compound  space group  system  theory  remark  result  measured
ordered Hg0.5Mg0.5S  P3m1  -  SevenNet-l3i5+D3(BJ) (machine-learned potential)  -  Hill shear modulus 14.81 GPa; modulus of elasticity (Hill average) 40.73 GPa; C11 75.31 GPa; C12 49.13 GPa; C13 39.09 GPa; C33 83.91 GPa  -
half-Heusler CdLiP  -  -  DFT (PBEsol)  -  average volume per atom 18.4 Å3/atom  -
wurtzite MgTe  -  -  PET-OMat-S (machine-learned potential)  -  K0 33 GPa  -
cesium yttrium titanium oxide (CsYTi2O6)  P4/mmm  under 7.5 GPa pressure  DFT (PBE)  -  average volume per atom 11.9 Å3/atom  -
Li2Na2OI2  I4/mmm  -  SevenNet-0 (machine-learned potential)  -  wavenumber of the lowest-lying optical phonon at the Brillouin zone centre (negative if imaginary) 31.32 cm^-1  -
zinc-blende Si0.5Ge0.5  -  -  r2SCAN meta-GGA  -  calculated minimum direct energy gap 2.086 eV  -
ScSbSeTe2  P2_1/m  biaxially strained by -4.5% in the (001) plane  PBE+D3(BJ)  -  average volume per atom 27.4 Å3/atom  -
Ga3N2As  P3m1  -  optB86b-vdW  -  DOS within ~0.2 eV of EF 0.112 states/eV per atom  -
IrNi2Si6  Immm  -  optB86b-vdW  -  average volume per atom 14.0 Å3/atom  -
ordered ScIn0.5Ga0.5O3  Cm  Cm ordered phase, 57% dissimilar pairs  SevenNet-0 (machine-learned potential)  -  average volume per atom 13.2 Å3/atom  -
In3P2As  C222  -  PBEsol+D3  -  enthalpy of formation -0.20 eV/atom  -
indium gallium phosphide (In2GaP3)  I-4m2  biaxially strained by -2% in the (110) plane  PET-MAD-S 1.6 (machine-learned potential)  without LO-TO splitting  highest-frequency Γ mode without LO–TO splitting 349 cm^-1  -
AlBN2  P3m1  +2.4% uniaxial strain parallel to [0001]  DFT (PBEsol)  doubtful  birefringence Δn (ne − no) 0.047  -
copper sulfide (CuS)  P4_2/mmc  -  PBEsol+D3(BJ)  -  DOS within ~0.2 eV of EF 0.378 states/eV per atom; average Fermi velocity 6.440 10⁵ m/s  -
SnSi2Ge3  Imm2  biaxially strained by +1.2% in the (001) plane  DFT (PBE)  -  average volume per atom 24.8 Å3/atom  -
ordered Na0.5Li0.5TaO3  R32  -  SevenNet-l3i5 (machine-learned potential)  -  wavenumber of the lowest-lying optical phonon at the Brillouin zone centre (negative if imaginary) -121.4 cm^-1  -
W3TaS7Se  P3m1  biaxially strained by +1.5% in the (0001) plane  rev-vdW-DF2  -  DOS within ~0.4 eV of EF 0.179 states/eV per atom; energy difference ΔE with respect to the unstrained lattice 7.317 meV atom⁻¹; average in-plane stress (tensile positive) 4.004 GPa  -
NiAuCu2In2 intermetallic  P3m1  -  rSCAN  -  DOS within ~0.2 eV of EF 0.279 states/eV per atom  -
Ba2FeNbO6  P4/mmm  -  CHGNet 0.3.0 (machine-learned potential)  not the ground state  Hill shear modulus 62.33 GPa; modulus of elasticity (Hill average) 161.2 GPa; C11 247.9 GPa; C12 90.45 GPa; C13 82.96 GPa; C33 176.0 GPa  -
molybdenum tin sulfide (MoSn2S6)  C2/m  biaxially strained by -1.2% in the (001) plane  rev-vdW-DF2  -  average volume per atom 21.1 Å3/atom  -
rutile VO2  P4_2/mnm  +2% uniaxial strain parallel to [100]  DFT (PBEsol)  -  unit-cell parameter c 2.797 Å; density 4.753 g/cc; avg. NN distance rNN 1.906 Å; minimum distance from V to its nearest neighbors 1.906 Å; distance from V to its farthest first-shell neighbor 1.927 Å; average transverse strain -0.812 %  unstrained VO2 (rutile, P42/mnm): a = 4.554, c = 2.856 Å (high-temperature metallic phase), density = 4.67 g/cm³
ordered In0.25Ga0.75Se0.625S0.375  P3m1  under 0.5 GPa pressure  RPBE+D3  -  calculated band gap 0.88 eV  -
MgZnO2  P4mm  +0.75% uniaxial strain along [001]  DFT (PBEsol)  -  lattice parameter a 2.997 Å; unit-cell parameter c 12.81 Å; density 5.270 g/cc; avg. NN distance rNN 2.116 Å; minimum distance from Mg to its nearest neighbors 2.111 Å; distance from Mg to its farthest first-shell neighbor 2.134 Å  -
3R-MoSe2  -  biaxially strained by -2% in the (0001) plane  GW (G0W0 from PBE)  -  calculated minimum direct energy gap 1.961 eV  unstrained MoSe2 (P63/mmc): smallest direct gap = 1.55 eV (single crystal, 300 K, A exciton transition energy, exciton binding not added, piezoreflectance)
InAlP2  P3m1  -  GW (G0W0 from PBE)  -  calculated minimum direct energy gap 1.948 eV  Al0.5In0.5P (alloy, F-43m): smallest direct gap = 2.69 eV (film, 5 K)
SnEuO2Cl2  P4mm  -  DFT (PBEsol)  doubtful  DOS within ~0.2 eV of EF 1.033 states/eV per atom; spin polarisation in the vicinity of the Fermi level 75.28 %  -
brookite TiO2  -  biaxially strained by +3% in the (100) plane  HSE06 hybrid DFT  -  calculated minimum direct energy gap 4.066 eV  unstrained TiO2 (brookite, Pbca): band gap = 3.2 eV
ordered GaTe0.5Se0.5  P-6m2  -  PET-OMat-S+D3(BJ) (machine-learned potential)  -  K0 30 GPa  -
hafnium titanium vanadium oxide (HfTi2VO8)  Cm  biaxially strained by +1.5% in the (001) plane  DFT (PBE)  -  maximum local spin moment 0.946 μ_B; energy difference ΔE with respect to the unstrained lattice 4.861 meV atom⁻¹; average in-plane stress (tensile positive) 4.210 GPa  -
LiTaO3  Cmcm  -  r²SCAN+rVV10  -  average volume per atom 13.8 Å3/atom  LiTaO3 (R3c): volume = 10.57 Å³/atom (293 K, diffraction)
CuPt-ordered GaP0.5As0.5  -  under biaxial strain of +2.25% in the (0001) plane, other dimensions fixed  GLLB-SC  -  calculated band gap 1.01 eV  unstrained GaP0.5As0.5 (alloy, F-43m): band gap = 2.0 eV (300 K)
Rb2LiFeF6  P-3m1  -  HSEsol  -  net spin moment 0.50 μB per atom  -